Computed values

orthorhombic ordered Zr<sub>0.25</sub>Ti<sub>0.75</sub>O<sub>2</sub> (space group Cmmm) by GW (G₀W₀@PBE) => calculated energy gap 3.4 eV
hexagonal AgRb<sub>5</sub>Te<sub>3</sub> (space group P-62m) by r²SCAN => calculated energy gap 1.4 eV
NaLi7O4 (space group P-43m), +4.5% shear strain between [110] and [001] by PBE+D4 => calculated energy gap 4.3 eV
Li2O (space group Pn-3m) by r2SCAN+D3(BJ) => calculated energy gap 3.3 eV; vs experiment: Li2O (Fm-3m): band gap 8.0 eV
orthorhombic Ge<sub>2</sub>NiPd (space group Pmn2<sub>1</sub>), biaxial ε<sub>∥</sub> = +2.25%, (001) plane by optB88-vdW => calculated energy gap 0.0 eV
cubic O<sub>6</sub>SnSr<sub>2</sub>Ti (space group Fm-3m), with the lattice vectors of Ba<sub>2</sub>TiSnO<sub>6</sub> by GGA-PBE => calculated energy gap 2.6 eV
trigonal MoS<sub>3</sub>TeW (space group P3m1) by PW91 => calculated energy gap 0.2 eV
hexagonal BN, +1% axial strain in the [11-20] direction by GW (G₀W₀@PBE) => calculated energy gap 5.1 eV; vs experiment: unstrained BN (h-BN, P63/mmc): band gap 5.9 eV (approximate)